Computed values

Formula  Space group  Method  Result  measured
CdHg6S7  R3m  SevenNet-0 (machine-learned potential)  GH 8.51 GPa; Young's modulus E in the Hill approximation 24.03 GPa; elastic stiffness c11 60.81 GPa; elastic stiffness c12 39.63 GPa; elastic stiffness c13 35.21 GPa; elastic stiffness c33 68.49 GPa  -
Nb2Co5Ni  Cmmm  MACE-MPA-0 (machine-learned potential)  GH 95.91 GPa; Young's modulus E in the Hill approximation 249.7 GPa; highest phonon frequency at q = 0 for the cell used in the calculation 231.9 cm^-1; energy relative to the composition-weighted average of NbCo3 and NbNi3 in their I4/mmm forms 6.848 meV/atom; isotropic Poisson ratio (VRH) 0.302; polycrystalline longitudinal elastic wave velocity vl 6.119 km s⁻¹  -
Pb2SbAsO4I2  Amm2  MACE-MPA-0+D3(BJ) (machine-learned potential)  GH 11.30 GPa; Young's modulus E in the Hill approximation 31.59 GPa; highest phonon frequency at q = 0 for the cell used in the calculation 575.2 cm^-1; isotropic Poisson ratio (VRH) 0.398; polycrystalline longitudinal elastic wave velocity vl 3.019 km s⁻¹; shear sound speed (polycrystalline) 1.244 km s⁻¹  -
BaInSiF  P4/nmm  PET-MAD-S 1.6 (machine-learned potential)  GH 22.22 GPa; Young's modulus E in the Hill approximation 56.95 GPa; elastic stiffness c11 85.15 GPa; elastic stiffness c12 29.09 GPa; elastic stiffness c13 31.09 GPa; elastic stiffness c33 50.20 GPa  -
Hg7S2Se3Te2  R3m  Stillinger-Weber (force field)  GH 17.04 GPa; Young's modulus E in the Hill approximation 45.98 GPa; elastic stiffness c11 72.91 GPa; elastic stiffness c12 38.99 GPa; elastic stiffness c13 37.89 GPa; elastic stiffness c33 82.35 GPa  -
RuMo2Al  Ama2  PET-MAD-S 1.6 (machine-learned potential)  GH 96.83 GPa; Young's modulus E in the Hill approximation 250.7 GPa; isotropic Poisson ratio (VRH) 0.295; polycrystalline longitudinal elastic wave velocity vl 6.100 km s⁻¹; shear sound speed (polycrystalline) 3.292 km s⁻¹; Debye temperature ΘD from the average sound velocity 444.9 K  -
Cs3WO3F3  R3  DFT-r2SCAN  GH 9.29 GPa; Young's modulus E in the Hill approximation 25.47 GPa; elastic stiffness c11 45.13 GPa; elastic stiffness c12 31.24 GPa; elastic stiffness c13 26.53 GPa; elastic stiffness c33 39.09 GPa  -
AgRhSe2  R-3m  PET-OMAD-S (machine-learned potential)  GH 8.98 GPa; Young's modulus E in the Hill approximation 26.00 GPa; elastic stiffness c11 108.1 GPa; elastic stiffness c12 72.69 GPa; elastic stiffness c13 73.36 GPa; elastic stiffness c33 95.58 GPa  -
PdPtS4Cl4  P-1  rVV10  GH 19.06 GPa; Young's modulus E in the Hill approximation 48.73 GPa; highest phonon frequency at q = 0 for the cell used in the calculation 418.7 cm^-1; energy relative to the composition-weighted average of PtS2Cl2 and PdS2Cl2 in their C2/m forms -0.080 meV/atom; isotropic Poisson ratio (VRH) 0.279  -
barium fluorotitanate  Fm-3m  vdW-DF-cx  GH 15.44 GPa; Young's modulus E in the Hill approximation 41.91 GPa; elastic stiffness c11 126.2 GPa; elastic stiffness c12 10.44 GPa; elastic stiffness c44 3.51 GPa  -
MgZrPbO5  P-1  DFT-PBEsol  GH 58.01 GPa; Young's modulus E in the Hill approximation 152.6 GPa; isotropic Poisson ratio (VRH) 0.316; polycrystalline longitudinal elastic wave velocity vl 5.728 km s⁻¹; shear sound speed (polycrystalline) 2.974 km s⁻¹  -
LaGaIn2O6  R-3  optPBE-vdW  GH 52.77 GPa; Young's modulus E in the Hill approximation 137.8 GPa; elastic stiffness c11 225.7 GPa; elastic stiffness c12 94.80 GPa; elastic stiffness c13 64.15 GPa  -
cubic titanium trialuminide  -  PET-OMAD-S (machine-learned potential)  GH 58.82 GPa; Young's modulus E in the Hill approximation 147.0 GPa; E − E(I4/mmm) 34.18 meV/atom; isotropic Poisson ratio (VRH) 0.249; polycrystalline longitudinal elastic wave velocity vl 7.122 km s⁻¹; shear sound speed (polycrystalline) 4.115 km s⁻¹  TiAl3 (D0_22, I4/mmm): Young's modulus 215.7 GPa; TiAl3 (I4/mmm): Poisson's ratio 0.18; TiAl3 (tI8, I4/mmm): shear modulus 93 GPa (polycrystal, average of single-crystal constants)
Ga8P3As4Sb  Pm  PET-OMat-S+D3(BJ) (machine-learned potential)  GH 40.23 GPa; Young's modulus E in the Hill approximation 100.6 GPa; isotropic Poisson ratio (VRH) 0.251; Vickers hardness (empirical model) 6.074 GPa; polycrystalline longitudinal elastic wave velocity vl 4.951 km s⁻¹; shear sound speed (polycrystalline) 2.855 km s⁻¹  -
B4P2AsSb  Pmm2  PET-MAD-S 1.6 (machine-learned potential)  GH 123.3 GPa; Young's modulus E in the Hill approximation 287.0 GPa; isotropic Poisson ratio (VRH) 0.164; Vickers hardness (empirical model) 18.62 GPa; polycrystalline longitudinal elastic wave velocity vl 8.154 km s⁻¹; shear sound speed (polycrystalline) 5.171 km s⁻¹  -
potassium hexafluoroplatinate  Fm-3m  PET-MAD-S 1.6 (machine-learned potential)  GH 13.11 GPa; Young's modulus E in the Hill approximation 32.99 GPa; elastic stiffness c11 39.85 GPa; elastic stiffness c12 14.16 GPa; elastic stiffness c44 13.29 GPa; isotropic Poisson ratio (VRH) 0.258  -
Mo5PtAl2  P-4m2  SevenNet-0 (machine-learned potential)  GH 75.17 GPa; Young's modulus E in the Hill approximation 205.2 GPa; elastic stiffness c11 425.2 GPa; elastic stiffness c12 173.1 GPa; elastic stiffness c13 147.9 GPa; elastic stiffness c33 489.1 GPa  -
In4AlPAs4  R3m  PET-OMat-S (machine-learned potential)  GH 28.61 GPa; Young's modulus E in the Hill approximation 72.75 GPa; elastic stiffness c11 96.05 GPa; elastic stiffness c12 34.55 GPa; elastic stiffness c13 27.94 GPa; elastic stiffness c33 104.8 GPa  -
KBC  P-6m2  DFT-r2SCAN  GH 101.5 GPa; Young's modulus E in the Hill approximation 240.3 GPa; elastic stiffness c11 395.1 GPa; elastic stiffness c12 68.11 GPa; elastic stiffness c13 -1.76 GPa  -
CsLuO2  R-3m  PET-MAD-S 1.6 (machine-learned potential)  GH 53.34 GPa; Young's modulus E in the Hill approximation 132.4 GPa; elastic stiffness c11 195.1 GPa; elastic stiffness c12 52.55 GPa; elastic stiffness c13 26.36 GPa; elastic stiffness c33 170.3 GPa  -
LaPbS2Cl  P21/m  SevenNet-0+D3(BJ) (machine-learned potential)  GH 8.85 GPa; Young's modulus E in the Hill approximation 22.80 GPa; highest phonon frequency at q = 0 for the cell used in the calculation 270.4 cm^-1; isotropic Poisson ratio (VRH) 0.287; polycrystalline longitudinal elastic wave velocity vl 2.568 km s⁻¹; shear sound speed (polycrystalline) 1.403 km s⁻¹  -
W8Hg  I4/mmm  PET-MAD-S 1.6 (machine-learned potential)  GH 96.17 GPa; Young's modulus E in the Hill approximation 254.5 GPa; elastic stiffness c11 311.3 GPa; elastic stiffness c12 221.9 GPa; elastic stiffness c13 168.9 GPa; elastic stiffness c33 419.7 GPa  -
Zr2PtPdSi2  P-6m2  PET-OMAD-S (machine-learned potential)  GH 50.57 GPa; Young's modulus E in the Hill approximation 135.9 GPa; elastic stiffness c11 292.3 GPa; elastic stiffness c12 149.3 GPa; elastic stiffness c13 137.9 GPa; elastic stiffness c33 121.7 GPa  -
In2AlNP2  I-4m2  DFT-PBEsol  GH 40.10 GPa; Young's modulus E in the Hill approximation 104.8 GPa; elastic stiffness c11 157.1 GPa; elastic stiffness c12 43.37 GPa; elastic stiffness c13 72.37 GPa; elastic stiffness c33 121.2 GPa  -
rock-salt baria  Fm-3m  DFT-PBEsol  GH 37.65 GPa; Young's modulus E in the Hill approximation 97.32 GPa; elastic stiffness c11 136.2 GPa; elastic stiffness c12 49.22 GPa; elastic stiffness c44 34.20 GPa  shear modulus 36.79 GPa (rock salt, 296 K, adiabatic, Hill average of single-crystal constants, ultrasonic pulse), C11 126.1 GPa (experimental value quoted from Madelung's handbook), C12 50 GPa (experimental value quoted from Madelung's handbook), C44 35.5 GPa (single crystal, 293 K, ultrasonic)
AgBGeO4  I-4  MACE-MPA-0+D3(BJ) (machine-learned potential)  GH 32.00 GPa; Young's modulus E in the Hill approximation 87.87 GPa; elastic stiffness c11 182.7 GPa; elastic stiffness c12 84.28 GPa; elastic stiffness c13 94.14 GPa; elastic stiffness c33 135.7 GPa  -
TaRuN2  Pmma  MACE-MPA-0 (machine-learned potential)  GH 98.33 GPa; Young's modulus E in the Hill approximation 266.5 GPa; isotropic Poisson ratio (VRH) 0.355; polycrystalline longitudinal elastic wave velocity vl 5.893 km s⁻¹; shear sound speed (polycrystalline) 2.793 km s⁻¹; Debye temperature ΘD from the average sound velocity 431.3 K  -
ZrCoZn  Imma  PET-OMat-S (machine-learned potential)  GH 58.74 GPa; Young's modulus E in the Hill approximation 152.6 GPa; isotropic Poisson ratio (VRH) 0.299; polycrystalline longitudinal elastic wave velocity vl 5.095 km s⁻¹; shear sound speed (polycrystalline) 2.731 km s⁻¹; Debye temperature ΘD from the average sound velocity 367.0 K  -
Zn2GeSiN4  I-4  GAM  GH 111.0 GPa; Young's modulus E in the Hill approximation 272.6 GPa; elastic stiffness c11 268.2 GPa; elastic stiffness c12 106.9 GPa; elastic stiffness c13 126.3 GPa  -
ScIn2AlN4  R3m  DFT-PBEsol  GH 118.2 GPa; Young's modulus E in the Hill approximation 297.2 GPa; elastic stiffness c11 377.9 GPa; elastic stiffness c12 133.4 GPa; elastic stiffness c13 100.2 GPa  -
NaInTe2  I-42d  PET-OMat-S (machine-learned potential)  GH 6.55 GPa; Young's modulus E in the Hill approximation 17.78 GPa; elastic stiffness c11 30.69 GPa; elastic stiffness c12 17.18 GPa; elastic stiffness c13 17.87 GPa; elastic stiffness c33 21.62 GPa  -
GaAl2Sb3  C2221  DFT-PBEsol  GH 29.54 GPa; Young's modulus E in the Hill approximation 74.77 GPa; isotropic Poisson ratio (VRH) 0.266; Vickers hardness (empirical model) 4.460 GPa; polycrystalline longitudinal elastic wave velocity vl 4.462 km s⁻¹  -